Calculated properties

formula & symmetry & system & expt. & method & remark & result \\
\hline
In2 Mg1 O6 Sn1 & P-3m1 & in the unit cell of MgGa$_2$SnO$_6$ & - & SCAN0 & - & threshold energy for strong absorption (10 per micrometer) 4.528 eV; reflectance at 589 nm 9.838 %; n(589 nm) 1.914; k (589 nm) 0.000; n(193 nm) 2.011; k (193 nm) 0.451 \\
Co2 Hf1 Si2 & I4/mmm & +3% [110] uniaxial strain, lateral dimensions fixed & - & vdW-DF & - & electronic DOS in a window of about ±0.2 eV centered on the Fermi energy 0.596 states/eV per atom \\
B1 C2 Re2 Sc2 & P1 & - & - & DFT-PBEsol & - & electronic DOS in a window of about ±0.4 eV centered on the Fermi energy 0.391 states/eV per atom \\
4H-ZnS & - & (11-20)-plane biaxial strain: +1%, cell clamped out of plane & - & Stillinger-Weber (force field) & - & total energy per atom referenced to zero strain 1.963 meV atom⁻¹; average in-plane stress (tensile positive) 1.541 GPa \\
Zr3Co2Cu3 & P-62m & -0.75% uniaxial strain along [0001] & - & PET-MAD-S 1.6 (machine-learned potential) & - & volume 15.5 Å³/atom \\
As1 Np1 S1 & P4/nmm & +0.5% (001) biaxial strain & - & HISS & - & max. atomic spin moment m$_s$ 3.557 μB \\
Al4 Cd1 Sb4 Se1 & R3m & ε_[11-20] = -1.2%, uniaxial & - & hybrid DFT (HSE06) & - & length of lattice vector a 4.360 Å; unit-cell edge length c 53.44 Å; crystal density 4.489 g/cm3; average nearest-neighbor distance 2.614 Å; shortest bond length from Al to its first coordination sphere 2.411 Å; d$_{max}$ from Al to its first coordination shell 2.679 Å \\
Co9 Cu1 Nb1 W1 & R3m & - & - & SevenNet-0 (machine-learned potential) & - & bulk modulus B 203 GPa \\
KClF6 & R-3m & +1.6% biaxial strain in the (11-20) plane & - & hybrid DFT (HSE06) & - & computed lowest direct band-gap energy E$_{dir}$ 4.558 eV; total energy per atom referenced to zero strain 0.083 meV atom⁻¹; average in-plane stress (tensile positive) 0.427 GPa \\
Ge6 W1 Zr2 & C222 & - & - & BLYP & - & electronic DOS in a window of about ±0.2 eV centered on the Fermi energy 0.350 states/eV per atom \\
Cu3 Ti1 & Pm-3m & - & - & hybrid DFT (HSE06) & doubtful & lowest optical phonon frequency at Γ (imaginary shown as negative) 111.8 cm^-1 \\
As1 B4 P3 & P3m1 & +3.6% shear, axes [11-20] and [1-100] & - & evGW0@r2SCAN & - & computed band gap E$_g$ 1.19 eV \\
Mg6 Pt5 Rh1 & Cmmm & ε_[010] = -4.5%, uniaxial & - & BEEF-vdW & - & volume 15.9 Å³/atom \\
N1 O1 Zr4 & I4$_1$md & -3% [001] uniaxial strain, lateral dimensions fixed & - & DFT (LDA) & doubtful: the average over energy may be far from the value at the Fermi level itself, and can even change the other way & electronic DOS in a window of about ±0.4 eV centered on the Fermi energy 0.506 states/eV per atom \\
Ag2 Co3 Cu1 & C2/m & - & - & SevenNet-0 (machine-learned potential) & doubtful: it relaxed to a cell whose proportions differ from the given one's by over 8% & volume 13.3 Å³/atom \\
B20 CoGe & - & (001)-plane biaxial strain: -3.6%, cell clamped out of plane & unstrained CoGe (P213): band gap = 0 eV (metallic, no gap) & hybrid DFT (HSE06) & - & computed band gap E$_g$ 0.00 eV \\